Simulation summary

Measurements on C20H8S2 (P21/c) at ambient pressure find a volume of 10.75 Å³/atom (173 K, diffraction). With rVV10, we obtain for C₂₀H₈S₂ (P2₁/c) (at 6 GPa) a volume of 8.7 Å³/atom.
With GW (G0W0 from r2SCAN), we obtain for Be₂Mg₃SSe₄ (I4̄m2) a calculated smallest direct gap of 4.382 eV.
With DFT (PBEsol), we obtain for BePbSe₃Sn (I4mm) a formation energy of -0.32 eV/atom.
Calculations on Ag₂GeS₃SeSr (P2₁) with DFT (r2SCAN) yield a formation energy of -0.87 eV/atom.
With DFT (r2SCAN), we obtain for GeHf (Immm) (on the lattice of TaGe) a density of states within about 0.2 eV of the Fermi level of 0.809 states/eV per atom and a mean Fermi velocity of 4.179 10⁵ m/s.
Calculations on Mg₂MnO₆Te (P1) (spins up-up-down) with DFT (r2SCAN) yield a calculated band gap of 0.94 eV.
With r2SCAN+SOC, we obtain for GaHfNbTi (P4mm) (on the lattice of HfTiNbSn) a density of states within about 0.2 eV of the Fermi level of 1.083 states/eV per atom and a mean Fermi velocity of 3.186 10⁵ m/s.
With DFT (r2SCAN), we obtain for CuLa₃S₇Zr (P6₃) (+2.4% biaxial strain in the (10-10) plane, other dimensions held) a hole mass (harmonic mean over directions) of 1.853 m_e, an energy relative to the unstrained cell of 10.01 meV/atom and a mean in-plane stress, positive in tension of 2.673 GPa.
With MACE-MPA-0 (machine-learned potential), we obtain for CuInSn2O6 (R3) (-2% uniaxial strain along [11-20]) an energy relative to the unstrained cell of 2.636 meV/atom and a uniaxial stress, positive in tension of -3.254 GPa.
With DFT (r2SCAN), we obtain for CaO₈SrY₄ (F4̄3m) (-2.4% biaxial strain in the (001) plane, other dimensions held) an electron effective mass of 0.69 m_e.
With DFT (PBEsol), we obtain for CaHfO₆Pb₂ (F4̄3m) an onset of strong absorption (10 per μm) of 3.559 eV, a reflectance at 589 nm of 19.32 %, a refractive index at 589 nm of 2.569, an extinction coefficient at 589 nm of 0.000, a refractive index at 193 nm of 1.942 and an extinction coefficient at 193 nm of 1.402.
With vdW-DF3-opt2, we obtain for Sc2CoNiZn2 (Pmma) a density of states within about 0.4 eV of the Fermi level of 0.859 states/eV per atom.